According to PBEsol, Cu$_2$MgSiS$_4$ (#31) has an energy of formation of -0.75 eV per atom.

According to PBEsol, Cr2Co (Fd-3m) (-1.5% biaxial strain in the (111) plane) has a lowest optical phonon at the zone centre (negative if imaginary) of 137.4 cm⁻¹.

According to MACE-MPA-0 (machine-learned potential), Ca3Cu2Ga (P4/mmm) has a bulk modulus of 38 GPa.

According to r²SCAN, RhK$_2$O$_2$F (#164) has a volume of 13.9 Å³ per atom.

At the optB88-vdW level, Sn3GeO8 (Immm) shows a volume of 12.0 Å³ per atom.

At the r2SCAN+SOC level, Na4SrAs2 (R-3m) shows an energy of formation of -0.74 eV per atom.

According to HSE06, TaLaAs (#129) (remark: without LO-TO splitting) has a top optical phonon of 218 cm⁻¹.

At the PBEsol level, Sn$_2$Mn$_2$Ba (#139) shows an energy of formation of -0.14 eV per atom.

At the PBEsol level, GaSb3As4 (P-3m1) shows a density of states within about 0.2 eV of the Fermi level of 0.415 states/eV per atom.

At the HSE06 level, LaYO3 (P21/m) shows a calculated band gap of 4.31 eV.

At the PBEsol level, Cr3Si-type PtTa$_3$ shows a bulk modulus of 242 GPa.

At the MACE-MPA-0 (machine-learned potential) level, HfSc$_2$N$_2$ (#71) shows a volume of 13.9 Å³ per atom.

At the HSE06 level, Al$_7$P$_3$As$_4$ (#160) shows a calculated band gap of 1.94 eV.

According to TM, palmierite-type V$_2$Ba$_3$O$_8$ (under biaxial strain of -1% in the (0001) plane) has a volume of 15.5 Å³ per atom. Experiment gives unstrained V2Ba3O8 (R-3m) a volume of 15.79 Å³/atom (diffraction).

According to r2SCAN+D3(BJ), TlSeS (#14) has a calculated smallest direct gap of 1.188 eV.

At the r2SCAN+D3(BJ) level, B2 MgLa (Pm-3m) shows a volume of 30.6 Å³ per atom. As measured, it has a volume of 31.05 Å³/atom (diffraction).

According to PBEsol, Cu$_2$PtIr (#99) has an energy of formation of 0.06 eV per atom.

According to HSE06, Ga$_2$CrSe$_4$ (#164) has a net moment of 0.56 μB per atom.

At the HSE06 level, ordered K$_{1.5}$Na$_{0.5}$Se$_2$O$_5$ (#6) (lattice fixed to that of K$_3$NaS$_4$O$_{10}$) shows a calculated band gap of 3.11 eV.

According to PBEsol, InRh$_3$CaGe (#187) has a bulk modulus of 131 GPa.

According to PBEsol, KBaP (F-43m) has a Poisson's ratio (Hill average) of 0.299, a longitudinal speed of sound in a polycrystal of 3.664 km/s, a transverse speed of sound in a polycrystal of 1.962 km/s and an elastic Debye temperature of 198.3 K.

According to LDA, InLuRbFrI$_6$ (#216) has a hole mass (harmonic mean over directions) of 0.485 m_e.

According to PBEsol, KRbAg2ZrTe4 (P2) has a volume of 33.0 Å³ per atom.

According to r2SCAN+D4, ordered Zn$_{0.4}$Cd$_{0.6}$S$_{0.6}$Se$_{0.4}$ (#160) (remark: doubtful: it includes the strain energy of another functional's geometry) has an energy of formation of -0.82 eV per atom.

According to r²SCAN, Co$_2$TaP$_2$ (#164) has a volume of 13.0 Å³ per atom.

At the MACE-MPA-0 (machine-learned potential) level, Mn2WSi (Ama2) shows a shear modulus (Hill average) of 109.2 GPa, a Young's modulus (Hill average) of 277.9 GPa, a highest zone-centre vibration of the computed cell of 348.2 cm⁻¹, an energy of mixing from Mn3Si and W3Si in the Pm-3n structure of 15.21 meV/atom, a Poisson's ratio (Hill average) of 0.272 and a longitudinal speed of sound in a polycrystal of 5.709 km/s.

At the vdW-DF-cx level, CoGe (Pnma) (-3% biaxial strain in the (010) plane, other dimensions held) shows a density of states within about 0.2 eV of the Fermi level of 0.765 states/eV per atom.

At the r²SCAN level, Al$_4$Ir$_5$Ge (#123) (under uniaxial strain of +1% in the [110] direction) (remark: doubtful) shows a density of states within about 0.2 eV of the Fermi level of 0.309 states/eV per atom.

According to PBEsol, Zn$_2$AuMg (#139) has a lowest optical phonon at the zone centre (negative if imaginary) of 108.6 cm⁻¹, a resistivity from phonons at 300 K (in the basal plane) of 5.486 μΩ cm, a resistivity from phonons at 300 K (along c) of 10.77 μΩ cm, an electron-phonon coupling constant λ of 0.257 and an electrons' mean free path at 300 K of 20.57 nm.

At the PBEsol level, delta-SnAu (#194) (+1% [11$\bar{2}$0] uniaxial strain, lateral dimensions fixed) (remark: without LO-TO splitting) shows a top optical phonon of 161 cm⁻¹.

According to r²SCAN, ordered Rb$_{1.5}$K$_{0.5}$Se (#115) has a mean electron mass of 0.33 electron masses.

According to LDA, ZnCo$_2$V (#123) (strained +3% in shear between [110] and [001]) has a density of states within about 0.2 eV of the Fermi level of 1.240 states/eV per atom and a mean Fermi velocity of 1.608 10⁵ m/s.